Within r2SCAN+D3(BJ), C$_{10}$H$_8$Br$_2$I$_2$Sb$_2$Pt in P$\bar{1}$, triclinic is found to have a cell volume per atom of 15.8 A^3/atom.
Within r2SCAN, KBiSTe in P2$_1$/m, monoclinic is found to have a cell volume per atom of 31.9 A^3/atom.
Within PBEsol, NaLi$_2$AcBi$_2$ intermetallic in P$\bar{3}$m1, trigonal is found to have a cell volume per atom of 26.5 A^3/atom.
Within r2SCAN+rVV10, C12H36Cl12O6S6Tc3 in P-1 is found to have a cell volume per atom of 13.2 A^3/atom.
Mo4AlGeC2 in P-6m2 was studied in HSE06, where its cell volume per atom equals 13.1 A^3/atom.
Within r2SCAN, Cs$_2$Rb$_2$Au$_2$PAs in Pm, monoclinic is found to have a cell volume per atom of 34.3 A^3/atom.
Co5Al4Ge in P4/mmm was studied in PBEsol, where its cell volume per atom equals 11.4 A^3/atom.
NiCu$_6$ intermetallic in C2/m, monoclinic was studied in EAM (force field), where its cell volume per atom equals 11.7 A^3/atom.
Within PBEsol, TiNb4C4 in I4/m (+1% uniaxial strain along [110]) is found to have a cell volume per atom of 12.1 A^3/atom.
W$_2$Co$_3$Ni$_3$ intermetallic in R32, rhombohedral was studied in EAM (force field), where its cell volume per atom equals 12.6 A^3/atom.
Within PBEsol, HgMnSeTe in P-4m2 (remark: not the ground state) is found to have a cell volume per atom of 29.2 A^3/atom.
Within PET-OMat-S (machine-learned potential), ZrTiMn$_2$Cu$_8$Ga$_4$ in I4/mmm, tetragonal is found to have a cell volume per atom of 13.8 A^3/atom.
CaZn2O3 in P3m1 (at 12 GPa) was studied in rigid-ion Morse (force field), where its cell volume per atom equals 12.5 A^3/atom.
Within rVV10, C$_6$H$_{14}$N$_4$O$_4$Te$_2$ in P$\bar{1}$, triclinic is found to have a cell volume per atom of 11.6 A^3/atom.
Co5Al6 in Immm was studied in HSE12s, where its cell volume per atom equals 11.8 A^3/atom.
Within MACE-MPA-0 (machine-learned potential), LiCu$_2$SbSe$_4$ in I$\bar{4}$2m, tetragonal is found to have a cell volume per atom of 24.3 A^3/atom.
Within r2SCAN, Cu$_2$GeS$_3$ (copper germanium sulfide) in Imm2, orthorhombic (+1% biaxial strain in the (001) plane) is found to have a cell volume per atom of 18.4 A^3/atom.
Within PBEsol, indium gallium antimonide (In$_4$GaSb$_5$) in R$\bar{3}$m, rhombohedral (at 1 GPa) is found to have a cell volume per atom of 26.2 A^3/atom.
MnRhCoAl intermetallic in F$\bar{4}$3m, cubic was studied in HSE12s (remark: doubtful), where its cell volume per atom equals 13.9 A^3/atom.
BiSb$_2$Te$_4$ in R$\bar{3}$m, rhombohedral was studied in r2SCAN+rVV10, where its cell volume per atom equals 32.9 A^3/atom.
Within r2SCAN, Ge$_3$Pb$_6$C in R3m, rhombohedral is found to have a cell volume per atom of 31.2 A^3/atom.
barium molybdenum oxide (Ba$_3$MoO$_6$) in C2/m, monoclinic was studied in PET-MAD-S 1.6 (machine-learned potential), where its cell volume per atom equals 16.9 A^3/atom.
Within r2SCAN+rVV10, Co$_3$Pt$_4$Cu intermetallic in P4/mmm, tetragonal is found to have a cell volume per atom of 13.2 A^3/atom.
CuCr5Se8 in F-43m (+2.4% biaxial strain in the (001) plane) was studied in MACE-MPA-0 (machine-learned potential), where its cell volume per atom equals 21.4 A^3/atom.
Within r2SCAN, cobalt scandium oxide (CoSc$_2$O) in R$\bar{3}$m, rhombohedral is found to have a cell volume per atom of 13.6 A^3/atom.
LaScAg$_2$Cd$_2$As$_4$ in P3m1, trigonal was studied in PET-OMAD-S (machine-learned potential), where its cell volume per atom equals 21.9 A^3/atom.
Within r2SCAN, Cu$_3$AgAl$_3$ intermetallic in P1, triclinic (P1 order with 42% unlike pairs) is found to have a cell volume per atom of 13.7 A^3/atom.
Within PBEsol, Ge$_3$Si$_2$C in P3m1, trigonal (+3% uniaxial strain along [0001]) is found to have a cell volume per atom of 18.5 A^3/atom.
As measured, CuO (C2/c) has a volume of 10.13 Å³/atom (diffraction). CuO (cupric oxide) in P4$_2$/mmc, tetragonal was studied in PBEsol, where its cell volume per atom equals 10.8 A^3/atom.
Measurements on unstrained Pb4Ga4GeS12 (P-421c) find a volume of 23.43 Å³/atom (293 K, diffraction). Within r2SCAN+rVV10, Pb$_4$Ga$_4$GeS$_{12}$ in P$\bar{4}$2$_1$c, tetragonal (+2.4% biaxial strain in the (001) plane) is found to have a cell volume per atom of 24.1 A^3/atom.
actinium copper fluoride (AcCuF$_6$) in R$\bar{3}$m, rhombohedral was studied in HSE06 (remark: not the ground state), where its cell volume per atom equals 12.7 A^3/atom.
OsInO4 in P21/c was studied in r2SCAN, where its cell volume per atom equals 12.0 A^3/atom.